| Compound | Symmetry | System | Method | Remark | Result | measured |
|---|---|---|---|---|---|---|
| HfNbMo2N4 | P2/m | - | r2SCAN | - | theoretical band gap Eg 0.0 eV | - |
| Cu2Ga | P-3m1 | - | MS-PBEl | - | V/N 13 Å³/atom | - |
| V2Ga | I4/mmm | - | PBEsol | - | heat of formation -0.2 eV/atom | - |
| KSePS | Cc | - | MACE-MPA-0 (machine-learned potential) | - | heat of formation -0.6 eV/atom | - |
| CoPtSi4 | P4/mmm | under an applied pressure of 9 GPa | r2SCAN | - | ρph(300 K) in the ab plane 12.88 uOhm cm; c-axis electron-phonon resistivity at 300 K 16.47 uOhm cm; EPC constant λ 0.366; mean free path le of conduction electrons at 300 K 12.26 nm | - |
| OsPdAs | F-43m | - | optB86b-vdW | without LO-TO splitting | maximum zone-center phonon frequency (no LO-TO splitting) 238 cm⁻¹ | - |
| CsCuAlF6 | C2 | - | r2SCAN+rVV10 | - | theoretical band gap Eg 1.3 eV | - |
| indium phosphide | P4/nmm | - | LDA | - | frequency of the lowest Γ-point optical mode (negative values denote imaginary frequencies) 70.44 cm⁻¹ | - |
| AlBNP | P3m1 | under an applied pressure of 10 GPa | r2SCAN | - | V/N 11 Å³/atom | - |
| Li5Zn4 | P-3m1 | - | MACE-MPA-0 (machine-learned potential) | - | frequency of the lowest Γ-point optical mode (negative values denote imaginary frequencies) 73.00 cm⁻¹ | - |
| AuInSTe | Cc | - | MACE-MPA-0 (machine-learned potential) | - | V/N 31 Å³/atom | - |
| SiO2 | C2221 | at 6 GPa | PBEsol | - | V/N 12 Å³/atom | SiO2 (C2221) at ambient pressure: volume 15.08 Å³/atom (diffraction) |
| RbNbO3 | P4mm | - | PBEsol | - | V/N 16 Å³/atom | RbNbO3 (P-1): volume 17.27 Å³/atom (diffraction) |
| VMo2 | Cmcm | - | AM05 | - | theoretical band gap Eg 0.0 eV | - |
| LaInAl3 | I4mm | - | r2SCAN | - | density of states within about 0.2 eV of the Fermi energy 0.500 states/eV per atom; direction-averaged Drude plasma frequency 4.892 eV; Drude plasma frequency for light polarized in the basal plane 4.728 eV; free-carrier plasma energy in the c direction 5.206 eV; (ρλ)_avg over directions 13.91 10⁻¹⁶ Ω m²; in-plane ρλ product 15.68 10⁻¹⁶ Ω m² | - |
| titanium orthosilicate | I-4 | - | LDA | - | V/N 20 Å³/atom | - |
| ordered Sr3As1.5P0.5 | Cm | - | TASK | - | harmonic average of the effective mass of holes over crystal directions 0.514 m_e | - |
| CaPtLi2 | P4/mmm | fixed CaPtAu2 cell | WC | - | theoretical band gap Eg 0.0 eV | - |
| Ta2Pb | I4/mmm | - | MACE-MPA-0 (machine-learned potential) | - | V/N 20 Å³/atom | - |
| CaCu2C2 | Fddd | - | MACE-MPA-0 (machine-learned potential) | - | V/N 12 Å³/atom | - |
| MnFe2Pb3 | Cmmm | - | MS1 | - | net magnetic moment μ 1.5 μ_B/atom | - |
| Y2C3N6 | C2/m | - | PBEsol | - | frequency of the lowest Γ-point optical mode (negative values denote imaginary frequencies) 108.9 cm⁻¹; mean electronic dielectric constant ε∞ 4.645; long-wavelength refractive index n∞ averaged over polarisation directions 2.155 | - |
| Nb2Pd | Fmmm | ε_biax = +1% in the (100) plane | PBEsol | - | V/N 16 Å³/atom | - |
| AsPO2F6 | P-1 | under an applied pressure of 2 GPa | PBE0-1/3 | - | theoretical smallest direct gap 9.051 eV | - |